Simulation summary

InNbO₂ in R3̄m, No. 166, at the lattice parameters of VInO₂ by r2SCAN (remark: without LO-TO splitting) → top zone-centre optical mode 535 cm⁻¹
SnNi₅ in Cmmm, No. 65 by PBEsol → electronic density of states near the Fermi level (within about 0.2 eV) 1.391 states/eV per atom, spin polarization around the Fermi energy -12.08 %, polycrystalline shear modulus in the Voigt-Reuss-Hill approximation 73.93 GPa, isotropic Young's modulus in the Voigt–Reuss–Hill (VRH) scheme 197.7 GPa, maximum local spin moment 0.074 μB, polycrystalline Poisson's ratio ν (Hill average) 0.337
InYS₂ in R3m, No. 160 by r2SCAN → electron effective mass m* 0.58 m_e
V₁₀ZrHf in C2/m, No. 12, +1.6% equibiaxial strain in (001) by r2SCAN (remark: doubtful) → total energy per atom referenced to zero strain 3.163 meV atom⁻¹
Ti₃Pt₃Ge₂Sn in I4̄m2, No. 119 by r2SCAN → mean atomic volume 18.3 Å³ per atom
h-BN in P6₃/mmc, No. 194, under +3% shear between [0001] and [11̄00] by GFN1-xTB (tight binding) (remark: doubtful: the differences between the cells may be largely numerical noise or rounding; without LO-TO splitting) → top zone-centre optical mode 1254 cm⁻¹; vs measured: unstrained BN (hexagonal, AA' stacking, P63/mmc): highest zone-centre phonon = 1367 cm⁻¹ (infrared spectroscopy)
Ni₂RhTi₃ in P4/mmm, No. 123 by HSE06 → heat of formation -0.50 eV/atom
In₂YMgO in P4/mmm, No. 123 by MACE-MPA-0 (machine-learned potential) (remark: doubtful: the cell and its end members may not have kept one structure) → E_mix (ref. MgY₃O and MgIn₃O, both Pm3̄m) -213.2 meV atom⁻¹
InCuS₂ in R3m, No. 160 by B3PW91 → calculated direct band gap 0.330 eV; vs measured: InCuS2 (chalcopyrite, I-42d): band gap = 1.55 eV (direct)
CuCdBa₂ in R3m, No. 160, at the lattice parameters of Ba₂AgCu by HSE06 (remark: without LO-TO splitting) → top zone-centre optical mode 135 cm⁻¹
SnGe₃SSe₃ in R3m, No. 160 by PET-OMat-S (machine-learned potential) → mean atomic volume 24.2 Å³ per atom
InAg₃Mg₄ in P4/mmm, No. 123 by r2SCAN → unit-cell parameter a 4.648 Å, c-axis length 7.052 Å, theoretical density 5.839 g/cm3, mean nearest-neighbour distance 2.889 Å
AlLaZnIn2 in I-4m2 by r²SCAN+SOC → heat of formation -0.40 eV/atom
NbYO₄ in F4̄3m, No. 216 by r²SCAN+D3(BJ) → calculated energy band gap 5.34 eV; vs measured: NbYO4 (monoclinic fergusonite, C2/c): band gap = 4.56 eV (powder, 300 K, diffuse reflectance)
orthorhombic Ni₃Ta by HSE06 → heat of formation -0.29 eV/atom
HfTi₃CN₃ in P4/mmm, No. 123 by HSE06 → mean atomic volume 10.1 Å³ per atom
MgCaC₄ in Cmmm, No. 65 by HSE06 → calculated energy band gap 3.26 eV
CdAlBiS in R3m by r2SCAN → heat of formation -0.44 eV/atom
zincblende SnGe, under an applied pressure of 2 GPa by TM → electronic density of states near the Fermi level (within about 0.2 eV) 0.015 states/eV per atom
Pb₂Ge₃SeTe₄ in Imm2, No. 44 by PBEsol → mean atomic volume 28.3 Å³ per atom
ecandrewsite (TiZnO₃), +1.2% equibiaxial strain in (0001) by PET-OMat-S (machine-learned potential) → total energy per atom referenced to zero strain 3.487 meV atom⁻¹, average in-plane stress (tensile positive) 4.379 GPa
ZnKP in P6₃/mmc, No. 194 by PBEsol (remark: without LO-TO splitting) → top zone-centre optical mode 327 cm⁻¹
Li₂KF₃ in Immm, No. 71, -1.6% equibiaxial strain in (010) by r2SCAN → total energy per atom referenced to zero strain 1.799 meV atom⁻¹, average in-plane stress (tensile positive) -1.641 GPa
InRb₃H₆ in Fm3̄m, No. 225 by PBEsol → ε(0) 20.6
SnIn₃Ba₂ in Cm, No. 8 by PET-OMAD-S (machine-learned potential) (remark: doubtful: it relaxed to a cell whose proportions differ from the given one's by over 8%) → heat of formation -0.54 eV/atom
Cd₄S₃Se in I4/mmm, No. 139, [100] axis strained uniaxially by -1% by r2SCAN → mean atomic volume 20.9 Å³ per atom
Al₂In₃P₂As₃ in Imm2, No. 44 by LAK → harmonic mean of the directional hole effective masses 0.260 m_e
Cd2Zn3STe4 in R3m by r²SCAN+rVV10+SOC → heat of formation -0.53 eV/atom
AlInMgO₄ in R3m, No. 160 by MS0 → electron effective mass m* 0.32 m_e
LaFe2Ge2 in I4/mmm by HSE06 (remark: without LO-TO splitting) → top zone-centre optical mode 337 cm⁻¹
Mo₂BP in P6₃/mmc, No. 194 by PBEsol → mean atomic volume 12.6 Å³ per atom
cubic ZrN by r²SCAN-L → mean atomic volume 12.1 Å³ per atom; vs measured: volume = 11.99 Å³/atom (diffraction)